Computed values

GeSc4Te7 (space group P-3m1)
functional: r2SCAN+rVV10
elastic tensor component C13: 14.46 GPa
elastic tensor component C33: 45.02 GPa
elastic tensor component C44: 14.34 GPa
Hill-averaged Poisson ratio: 0.236

MoLaKO4 (space group P4/nmm, #129)
functional: DFT-PBEsol
elastic tensor component C13: 57.76 GPa
elastic tensor component C33: 148.8 GPa
elastic tensor component C44: 30.95 GPa
maximum local spin moment: 0.414 μB
Hill-averaged Poisson ratio: 0.306
aggregate compressional wave velocity V_P: 5.322 km/s

NiW (space group P4/mmm, #123)
functional: DFT-PBEsol
elastic tensor component C13: 214.4 GPa
elastic tensor component C33: 387.9 GPa
elastic tensor component C44: 170.9 GPa
Hill-averaged Poisson ratio: 0.321
aggregate compressional wave velocity V_P: 5.322 km/s
S-wave velocity of the polycrystalline material: 2.733 km/s

ZnLi2 (space group P6/mmm, #191)
functional: DFT-PBEsol
elastic tensor component C13: 9.03 GPa
elastic tensor component C33: 103.8 GPa
elastic tensor component C44: 10.81 GPa
Hill-averaged Poisson ratio: 0.253
aggregate compressional wave velocity V_P: 4.475 km/s
S-wave velocity of the polycrystalline material: 2.574 km/s

MoSi2-type Zr2Pd (space group I4/mmm)
functional: DFT-PBEsol
elastic tensor component C13: 111.0 GPa
elastic tensor component C33: 162.2 GPa
elastic tensor component C44: 67.10 GPa
Hill-averaged Poisson ratio: 0.329
aggregate compressional wave velocity V_P: 4.987 km/s
S-wave velocity of the polycrystalline material: 2.516 km/s

2H-SiGe
functional: DFT-PBEsol
elastic tensor component C13: 28.62 GPa
elastic tensor component C33: 191.7 GPa
elastic tensor component C44: 45.11 GPa
Hill-averaged Poisson ratio: 0.215
empirically estimated Vickers hardness: 8.643 GPa
aggregate compressional wave velocity V_P: 6.325 km/s

Al2InScO6 (space group P-3m1, #164)
functional: DFT-PBE
elastic tensor component C13: 133.9 GPa
elastic tensor component C33: 295.8 GPa
elastic tensor component C44: 120.4 GPa
Hill-averaged Poisson ratio: 0.285
aggregate compressional wave velocity V_P: 8.165 km/s
S-wave velocity of the polycrystalline material: 4.476 km/s

Cd5SeTe4 (space group R3m, #160)
functional: DFT-PBE
elastic tensor component C13: 24.64 GPa
elastic tensor component C33: 62.19 GPa
elastic tensor component C44: 11.64 GPa

ZrHfGe2 (space group P4/mmm, #123)
functional: DFT-PBE
elastic tensor component C13: 36.71 GPa
elastic tensor component C33: 267.9 GPa
elastic tensor component C44: 24.25 GPa
ħω_p (directional average): 2.579 eV
in-plane Drude plasma frequency: 2.572 eV
c-axis Drude plasma frequency: 2.594 eV

HgPbSeTe (space group R3m, #160)
functional: DFT-PBEsol
elastic tensor component C13: 40.26 GPa
elastic tensor component C33: 66.55 GPa
elastic tensor component C44: 13.10 GPa
Hill-averaged Poisson ratio: 0.394
aggregate compressional wave velocity V_P: 2.681 km/s
S-wave velocity of the polycrystalline material: 1.121 km/s

SnSi7C8 (space group P3m1, #156)
functional: GFN1-xTB (tight binding)
elastic tensor component C13: 81.82 GPa
elastic tensor component C33: 437.4 GPa
elastic tensor component C44: 98.38 GPa
Hill-averaged Poisson ratio: 0.241
empirically estimated Vickers hardness: 19.01 GPa
aggregate compressional wave velocity V_P: 9.984 km/s

B2NP (space group P-6m2, #187)
functional: r2SCAN+rVV10
elastic tensor component C13: 2.28 GPa
elastic tensor component C33: 33.99 GPa
elastic tensor component C44: 9.35 GPa

Pb2AlTaO6 (space group P4/mmm)
functional: DFT-PBE
elastic tensor component C13: 111.6 GPa
elastic tensor component C33: 265.7 GPa
elastic tensor component C44: 105.1 GPa
Hill-averaged Poisson ratio: 0.256
aggregate compressional wave velocity V_P: 5.720 km/s
S-wave velocity of the polycrystalline material: 3.277 km/s

Al2SbAs (space group P3m1, #156)
functional: PBE+D3(BJ)
elastic tensor component C13: 30.52 GPa
elastic tensor component C33: 129.7 GPa
elastic tensor component C44: 25.98 GPa
Hill-averaged Poisson ratio: 0.275
empirically estimated Vickers hardness: 4.907 GPa
aggregate compressional wave velocity V_P: 5.100 km/s

WTiC2 (space group P4/mmm, #123)
functional: DFT (r2SCAN)
elastic tensor component C13: 119.8 GPa
elastic tensor component C33: 783.9 GPa
elastic tensor component C44: 200.6 GPa
Hill-averaged Poisson ratio: 0.214
aggregate compressional wave velocity V_P: 7.857 km/s
S-wave velocity of the polycrystalline material: 4.740 km/s

YAlN2 (space group P-6m2)
functional: DFT (r2SCAN)
elastic tensor component C13: 88.59 GPa
elastic tensor component C33: 292.9 GPa
elastic tensor component C44: 125.9 GPa
Hill-averaged Poisson ratio: 0.350

MoTiC2 (space group P4/mmm, #123), keeping the TiZrC2 lattice
functional: DFT (r2SCAN)
elastic tensor component C13: 77.38 GPa
elastic tensor component C33: 336.8 GPa
elastic tensor component C44: 160.0 GPa
Hill-averaged Poisson ratio: 0.164
aggregate compressional wave velocity V_P: 7.646 km/s
S-wave velocity of the polycrystalline material: 4.849 km/s

zinc silicon nitride (ZnSiN2) (space group P3m1, #156)
functional: optB88-vdW
elastic tensor component C13: 75.30 GPa
elastic tensor component C33: 379.3 GPa
elastic tensor component C44: 71.82 GPa
Hill-averaged Poisson ratio: 0.263
aggregate compressional wave velocity V_P: 7.805 km/s
S-wave velocity of the polycrystalline material: 4.424 km/s

ZrHfN2 (space group P4/mmm, #123)
functional: DFT (LDA)
elastic tensor component C13: 112.5 GPa
elastic tensor component C33: 657.1 GPa
elastic tensor component C44: 128.0 GPa
Hill-averaged Poisson ratio: 0.255
aggregate compressional wave velocity V_P: 6.963 km/s
S-wave velocity of the polycrystalline material: 3.994 km/s

SnSi4C5 (space group P3m1, #156)
functional: GFN1-xTB (tight binding)
elastic tensor component C13: 80.89 GPa
elastic tensor component C33: 423.3 GPa
elastic tensor component C44: 92.04 GPa

δ′-niobium(III) nitride
functional: DFT-PBEsol
elastic tensor component C13: 168.7 GPa
elastic tensor component C33: 805.3 GPa
elastic tensor component C44: 276.4 GPa
Hill-averaged Poisson ratio: 0.259
aggregate compressional wave velocity V_P: 8.371 km/s
S-wave velocity of the polycrystalline material: 4.775 km/s
measured: NbN (hexagonal epsilon-NbN, P63/mmc): Poisson's ratio = 0.272 (ceramic, 300 K, ultrasonic interferometry), longitudinal speed of sound = 8.77 km/s (ceramic, 300 K, ultrasonic interferometry), transverse speed of sound = 4.91 km/s (ceramic, 300 K, ultrasonic interferometry)

Al2ScInN4 (space group P3m1, #156)
functional: DFT-PBE
elastic tensor component C13: 101.3 GPa
elastic tensor component C33: 267.8 GPa
elastic tensor component C44: 60.60 GPa
Hill-averaged Poisson ratio: 0.303
aggregate compressional wave velocity V_P: 7.578 km/s
S-wave velocity of the polycrystalline material: 4.032 km/s

Sr2CsAsI2 (space group P-6m2, #187)
functional: DFT-PBEsol
elastic tensor component C13: 12.48 GPa
elastic tensor component C33: 47.90 GPa
elastic tensor component C44: 14.54 GPa
Hill-averaged Poisson ratio: 0.264
aggregate compressional wave velocity V_P: 3.000 km/s
S-wave velocity of the polycrystalline material: 1.698 km/s

YMnGa (space group P4/nmm)
functional: DFT-PBEsol
elastic tensor component C13: 68.93 GPa
elastic tensor component C33: 114.2 GPa
elastic tensor component C44: 30.09 GPa
maximum local spin moment: 2.413 μB
Hill-averaged Poisson ratio: 0.313
aggregate compressional wave velocity V_P: 4.638 km/s